K3B2Nb3O12 (P-62m): theory against experiment

Lattice constant c
- calculated, r²SCAN: 3.898 Å
- calculated, PBE: 3.931 Å
- expt.: 3.983 Å (diffraction)

Volume
- calculated, PBEsol: 13.1 Å³/atom
- calculated, r²SCAN+rVV10: 13.06 Å³/atom
- calculated, r²SCAN: 13.15 Å³/atom
- calculated, MACE-MPA-0 (machine-learned potential): 13.74 Å³/atom
- expt.: 13.29 Å³/atom (diffraction)

Lattice constant a
- calculated, PBE: 8.893 Å
- calculated, r²SCAN: 8.828 Å
- expt.: 8.779 Å (diffraction)